Calculated properties

1. ScFe6Ge4 (space group R-3m): DFT-r2SCAN maximum local magnetic moment 2.71 μ_B, magnetisation μ0M 0.00 T, absolute spin polarisation at the Fermi level 0.00 %, FM stabilisation energy against the most favourable competing order -20 meV per magnetic atom
2. tetragonal PtVO4 (space group I41md), gap: HSE06, wavelength: 589, thickness: 500: r2SCAN+U with independent particles and HSE06's gap absorption coefficient at 589 nm 0.00 per μm, maximum theoretical power conversion efficiency (PCE) of a solar absorber layer 500 nm thick 14.5 %, ion-clamped dielectric constant within the independent-particle approximation (IPA) 8.49
3. tetragonal Zr6Sn2O(201) (space group P4/mnc): DFT-PBEsol WF 3.75 eV
4. tetragonal PrAsSe (space group P4/nmm): Meep, on r2SCAN+rVV10 extinction ratio of the wire grid at 248 nm 42.5 dB, wire-grid polarizer transmittance at 248 nm 40 %
5. tetragonal La5Si3O (space group I4/mcm): DFT-r2SCAN magnetic moment per atom 0.12 Bohr magnetons per atom
6. tetragonal Co2Al3 (space group I4/mmm): DFT-r2SCAN (remark: the magnetic order is undecided) maximum local magnetic moment 0.85 μ_B, magnetisation μ0M 0.00 T, absolute spin polarisation at the Fermi level 0.00 %, FM stabilisation energy against the most favourable competing order 0.0 meV per magnetic atom
7. Cu2CdSiSe4 (space group Pc): r2SCAN+rVV10 ΔHf -0.45 eV per atom
8. cubic Fe3AlH (space group Pm-3m): DFT-r2SCAN cell volume per atom 10.2 Å³/atom
9. Sr3Fe2O5 (space group Immm), (001) surface: DFT-r2SCAN ionisation energy 2.18 eV
10. Sc3Te4 (space group R3m): Eliashberg theory (on r2SCAN's linear response, with PBEsol's spin-orbit correction) r2SCAN electronic specific heat coefficient γ, including any spin-orbit correction 7.69 mJ/(mol K²), Tc (anisotropic Eliashberg, r2SCAN, any SOC correction included) 0.0 K, total EPC strength 0.33, isotropic Migdal–Eliashberg critical temperature 0.0 K, r2SCAN λ⟨ω²⟩ with spin-orbit correction where applied 92 meV², ω_log (r2SCAN, with any SOC correction) 13.8 meV
11. monoclinic LaV3O9 (space group P21/m): r2SCAN+D4 calculated density 4.25 g/cm³, energy above the convex hull of competing phases 14 meV per atom
12. rhombohedral As16Te3 (space group R-3m): r2SCAN+rVV10 incompressibility 42 GPa
13. ThSbSe (space group P4/nmm): phonons alone in r2SCAN, at 300 K electron MFP at 300 K from r²SCAN 8.9 nm
14. rhombohedral HgGa4Sb4Te (space group R3m), temperature: 300: DFT-HSE06 (remark: k-mesh untested) highest principal lattice thermal conductivity at 300 K from the Peierls–Boltzmann equation with the HSE06 hybrid functional 5.92 W m⁻¹ K⁻¹, directionally averaged lattice thermal conductivity κL of the isotopically pure crystal at 300 K from the HSE06 phonon BTE 4.64 W m⁻¹ K⁻¹, 300 K lattice thermal conductivity (LTC) along a from the Peierls–Boltzmann equation using HSE06 5.92 W m⁻¹ K⁻¹, phononic thermal conductivity κph parallel to the crystallographic b axis at 300 K from the BTE at the HSE06 level 5.92 W m⁻¹ K⁻¹, κL along c at 300 K (HSE06, phonon BTE) 1.86 W m⁻¹ K⁻¹
15. R-Nb2O5: DFT-r2SCAN magnetic moment per atom 0.00 Bohr magnetons per atom
16. cubic NaCa4B3N6 (space group Im-3m): DFT-HSE06 300 K lattice thermal conductivity (LTC) along a from the Peierls–Boltzmann equation using HSE06 2.53 W m⁻¹ K⁻¹, phononic thermal conductivity κph parallel to the crystallographic b axis at 300 K from the BTE at the HSE06 level 2.53 W m⁻¹ K⁻¹, κL along c at 300 K (HSE06, phonon BTE) 2.53 W m⁻¹ K⁻¹, thermal-conductivity-weighted median phonon mean free path at 300 K from HSE06 BTE calculations 5.4 nm, directionally averaged lattice thermal conductivity κL of the isotopically pure crystal at 300 K from the HSE06 phonon BTE 2.53 W m⁻¹ K⁻¹, Γ_4ph/Γ_total of heat-carrying modes (300 K, BTE, HSE06) 25.4 %
17. tetragonal Al2CTe (space group I-42d): r2SCAN+rVV10 cell volume per atom 18.6 Å³/atom
18. trirutile LiFe2F6 (space group P42nm): r2SCAN+U ΔHf -2.74 eV per atom
19. cubic ScHf3N4 (space group Pm-3m): the RPA on the rivals' mixture (on r2SCAN's orbitals) energy relative to the competing phase assemblage in the random-phase approximation 9 meV per atom
20. La3BiTe2 (space group P-3m1): DFT-r2SCAN incompressibility 55 GPa
21. trigonal MnPdTeO6 (space group P-31c): r2SCAN+U incompressibility 130 GPa
22. rhombohedral Sc4SeS2 (space group R-3m): DFT-r2SCAN lowest Drude plasma frequency in any crystal direction 1.15 eV, maximum plasma frequency over all directions 1.65 eV, a-axis plasma energy ħω_p 1.65 eV, unscreened plasma frequency along b 1.65 eV, plasma frequency along the c axis 1.15 eV, rms electron velocity at the Fermi level 1.95 10⁵ m/s
23. trigonal Hf6ON2 (space group P-31m): DFT-r2SCAN electrical resistivity at 300 K 44.0 μΩ cm
24. triclinic Li2CuW2O8 (space group P-1): r2SCAN+U maximum local magnetic moment 0.73 μ_B, magnetisation μ0M 0.00 T, FM stabilisation energy against the most favourable competing order -1 meV per magnetic atom; vs experimental value: ordered moment 0.65 μB (for Cu, 1.5 K, neutron powder diffraction)
25. orthorhombic Au2ZnAl2(013) (space group Pmmn): DFT-r2SCAN surface energy γ 1.11 J m-2
26. orthorhombic Sc3TaN4 (space group Cmmm): DFT-r2SCAN ΔHf -2.00 eV per atom
27. Ba4SnS5 (space group I4): r2SCAN+rVV10 incompressibility 44 GPa
28. orthorhombic BaPdCd2(112) (space group Cmcm): DFT-r2SCAN surface energy γ 0.65 J m-2
29. Zr3GeO8 (space group I-42m): r2SCAN+rVV10 incompressibility 224 GPa
30. monoclinic La2Zr2O7 (space group C2/m): DFT-r2SCAN shear modulus of elasticity 22 GPa, Young's modulus 62 GPa; vs experimental value: La2Zr2O7 (Fd-3m): Young's modulus 239 GPa (powder); La2Zr2O7 (pyrochlore, Fd-3m): shear modulus 94.2 GPa (ceramic, 298 K, fully dense value, ultrasonic pulse-echo)
31. orthorhombic Rb4PbP2Se8 (space group Ibam): r2SCAN+rVV10 calculated density 4.48 g/cm³, energy above the convex hull of competing phases -9 meV per atom, E_coh per atom 3.23 eV per atom; vs experimental value: Rb4PbP2Se8 (orthorhombic): density 4.39 g/cm³ (X-ray)
32. α-MoSi2 (space group I4/mmm): DFT-r2SCAN cell volume per atom 13.4 Å³/atom; vs experimental value: volume 13.42 Å³/atom (diffraction)